{"formula": "ScBiAl₂O₆", "sg": "I4̄2m, no. 121", "xc": "LAK", "remark": "doubtful: it includes the strain energy of another functional's geometry", "formation energy from the elements [eV/atom]": -2.81}
{"formula": "CsAgO", "sg": "I4/mmm", "case": "-2% biaxial strain in the (001) plane", "xc": "DFT (PBE)", "V/N [Å³ per atom]": 27.7, "experimental value": "unstrained CsAgO (I4/mmm): volume = 26.96 Å³/atom (diffraction)"}
{"formula": "Mg₂Sn₂Se₃Te₃", "sg": "Cm, no. 8", "xc": "DFT (PBEsol)", "DOS within ~0.2 eV of EF [states/eV per atom]": 0.305}
{"formula": "LaTiNO₂", "sg": "Pmma, no. 51", "case": "at a pressure of 10 GPa", "xc": "r2SCAN meta-GGA", "harmonic average of the effective mass of holes over crystal directions [m₀]": 0.484}
{"formula": "WReS₄", "sg": "P6̄m2, no. 187", "xc": "rev-vdW-DF2", "DOS within ~0.2 eV of EF [states/eV per atom]": 0.637}
{"formula": "spinel Co₃O₄", "case": "(111) plane strained biaxially by -2.25%", "xc": "DFT (PBEsol)", "remark": "not the ground state", "cell parameter a [Å]": 7.925, "volumetric mass density [g/cm^3]": 6.435, "average nearest-neighbour interatomic distance [Å]": 1.880, "minimum first-shell distance around Co [Å]": 1.878, "distance from cobalt to the furthest atom in its first coordination sphere [Å]": 1.898, "strain component in the direction normal to (111) [%]": 2.315, "experimental value": "unstrained Co3O4 (H1_1 (spinel type), Fd-3m): a = 8.09 Å (diffraction); unstrained Co3O4 (cubic, Fd-3m): density = 6.07 g/cm³ (298 K)"}
{"formula": "L10 PtPd", "sg": "P4/mmm, no. 123", "xc": "rSCAN", "remark": "doubtful", "DOS within ~0.4 eV of EF [states/eV per atom]": 1.509}
{"formula": "Zn₂SmNd", "sg": "Fm3̄m, no. 225", "xc": "DFT (PBEsol)", "net magnetization [μ_B/atom]": 2.45}
{"formula": "Ta₄OsFe₂Ir", "sg": "R3̄m, no. 166", "case": "uniaxial [0001] strain of -3.6%", "xc": "DFT (PBE)", "V/N [Å³ per atom]": 15.4}
{"formula": "Ba2ZrPbO6", "sg": "I4/m", "xc": "DFT (PBEsol)", "static relative permittivity": 32.1}
{"formula": "Mn2SeTe", "sg": "P-6m2", "case": "-3.6% uniaxial strain along [0001]", "xc": "DFT (PBEsol)", "calculated energy band gap [eV]": 0.00, "experimental value": "Mn2SeTe (alloy, P63mc): band gap = 2.7 eV (film, UV-visible optical transmission)"}
{"formula": "Na2CuBi", "sg": "Fm-3m", "case": "at 8 GPa", "xc": "revPBE", "calculated energy band gap [eV]": 0.00}
{"formula": "WMoS₂Te₂", "sg": "P3m1, no. 156", "case": "(0001) plane strained biaxially by -2%", "xc": "PBE+D3(BJ)", "V/N [Å³ per atom]": 19.8}
{"formula": "YInAl₂O₆", "sg": "R32, no. 155", "xc": "DFT (PBEsol)", "V/N [Å³ per atom]": 10.0}
{"formula": "Cd₃ZnSe₄", "sg": "P3m1, no. 156", "case": "+4.5% strain along the [112̄0] axis, no transverse cell relaxation", "xc": "Stillinger-Weber (force field)", "strain-induced change in total energy [meV atom⁻¹]": 16.43, "σ (uniaxial, tension positive) [GPa]": 4.283}
{"formula": "Mg₂PbPBr₃", "sg": "P4/mmm, no. 123", "xc": "DFT-LDA", "formation energy from the elements [eV/atom]": -1.00}
{"formula": "SnGeC₃", "sg": "R3m, no. 160", "xc": "MACE-MPA-0 (machine-learned potential)", "elastic stiffness coefficient c44 [GPa]": 54.59, "ν_VRH": 0.352, "hardness (Vickers, empirical estimate) [GPa]": 7.868, "polycrystalline P-wave velocity [km/s]": 6.189, "S-wave velocity of the polycrystalline material [km/s]": 2.957, "θD from elastic constants [K]": 424.7}
{"formula": "Mo₂STe₃", "sg": "P3m1, no. 156", "case": "(0001) plane strained biaxially by +1%", "xc": "HSE06 hybrid DFT", "calculated Eg (direct) [eV]": 0.868}
{"formula": "K₃LiO₂", "sg": "Pn3̄m, no. 224", "xc": "r2SCAN meta-GGA", "harmonic average of the effective mass of holes over crystal directions [m₀]": 4.084}
{"formula": "WMoS3Se", "sg": "Cm", "xc": "PBE+D3(BJ)", "remark": "doubtful", "electron effective mass [m₀]": 0.57}
{"formula": "BaSrIrO₄", "sg": "I4mm, no. 107", "case": "[100], [001] shear strain component = +3%", "xc": "DFT (PBEsol)", "DOS within ~0.2 eV of EF [states/eV per atom]": 0.530, "strain-induced change in total energy [meV atom⁻¹]": 2.095, "τ [GPa]": 1.556}
{"formula": "AgAl₃", "sg": "R3̄m, no. 166", "case": "lattice fixed to that of NiAl₃", "xc": "DFT (PBEsol)", "Fermi velocity averaged over the Fermi surface [10⁵ m/s]": 9.134}
{"formula": "ZrTiMoSi₆", "sg": "P2, no. 3", "xc": "DFT (PBEsol)", "calculated energy band gap [eV]": 0.00}
{"formula": "In₂Ga₃P₅", "sg": "C2, no. 5", "xc": "DFT (PBE)", "⟨d⟩ from the P site to its 4 NNs [Å]": 2.464}
{"formula": "MnFePd", "sg": "Cm, no. 8", "case": "lattice fixed to that of MnFeNi", "xc": "vdW-DF", "DOS within ~0.4 eV of EF [states/eV per atom]": 1.055, "largest local spin magnetic moment μ_spin [μB]": 1.586}
{"formula": "V₂WMo", "sg": "Fm3̄m, no. 225", "xc": "vdW-DF", "bulk elastic modulus [GPa]": 225}
{"formula": "SrSnS₃", "sg": "Pnma, no. 62", "xc": "DFT (PBE)", "harmonic average of the effective mass of holes over crystal directions [m₀]": 0.823}
{"formula": "W₃Ag", "sg": "P2/m, no. 10", "case": "(010) plane strained biaxially by +2%", "xc": "DFT (PBE)", "cell parameter a [Å]": 5.460, "b-axis length [Å]": 4.418, "cell length c [Å]": 5.719, "volumetric mass density [g/cm^3]": 16.30, "average nearest-neighbour interatomic distance [Å]": 2.717, "minimum first-shell distance around W [Å]": 2.658}
{"formula": "Ge₃Si₃N₈", "sg": "Pm, no. 6", "case": "(100) plane strained biaxially by +0.75%", "xc": "DFT (PBEsol)", "electron effective mass [m₀]": 0.37}
{"formula": "GeSSe", "sg": "P1, no. 1", "xc": "SevenNet-0 (machine-learned potential)", "remark": "doubtful: it relaxed to a cell whose proportions differ from the given one's by over 8%", "S-wave velocity of the polycrystalline material [km/s]": 1.543, "θD from elastic constants [K]": 169.3}
{"formula": "SnSi₄C₅", "sg": "P3m1, no. 156", "case": "(112̄0) plane strained biaxially by +1.5%", "xc": "DFT (PBE)", "lowest zone-center optical phonon frequency (negative if imaginary) [cm^-1]": 102.0}
{"formula": "Mn₆GaBi", "sg": "P6̄m2, no. 187", "case": "uniaxial [0001] strain of +0.8%", "xc": "DFT (PBE)", "net magnetization [μ_B/atom]": 1.34}